Calculated properties

ScAg3As2O7N in Cm, close pair by GW (G0W0 from r2SCAN) (remark: doubtful) -> calculated widest gap near the Fermi level 0.895 eV, calculated gap between filled and empty levels 0.895 eV
SrGa4O7 in C2/c, Se replacing O (Se_O) (site 1 of 4), 1 of 14 replaced by DD-r2SCANH -> calculated widest gap near the Fermi level 3.885 eV, calculated gap between filled and empty levels 3.885 eV
NaScIn2Cl6 in R3, neutral In vacancy defect (Vac_In) (site 1 of 2), calculated in a cell of 30 atoms by TASK -> calculated widest gap near the Fermi level 1.476 eV, calculated gap between filled and empty levels 1.379 eV
NbVO5 in Pnma, P replacing O (P_O) (site 4 of 4), 1 of 20 replaced by GGA-PBEsol (remark: doubtful) -> calculated widest gap near the Fermi level 0.385 eV
Rb2ZnGe in Cmcm, neutral Li interstitial (Li_i), calculated in a cell of 32 atoms by PBE0 (remark: doubtful) -> calculated widest gap near the Fermi level 0.823 eV, calculated gap between filled and empty levels 0.823 eV, net spin moment of the cell 1 μB
beta-nickel(II) oxalate, Co replacing Ni (Co_Ni), 1 of 4 replaced by B1WC (remark: not the ground state) -> calculated widest gap near the Fermi level 3.366 eV, calculated gap between filled and empty levels 3.366 eV, net spin moment of the cell 9 μB, largest spin moment on one atom 2.715 μB
LiNbO2 in P63/mmc, Cd substituting for Nb, 1 in 8 by r²SCAN (remark: doubtful) -> calculated widest gap near the Fermi level 0.937 eV
barium magnesium fluoride in Cmc2_1, Cu replacing Mg (Cu_Mg), 1 of 4 replaced by HSE06 -> calculated widest gap near the Fermi level 4.887 eV, calculated gap between filled and empty levels 4.887 eV, net spin moment of the cell 1 μB, largest spin moment on one atom 0.843 μB; vs measured: undoped BaMgF4 (Cmc21): optical gap 9.5 eV (absorption onset from transmission and excitation spectra)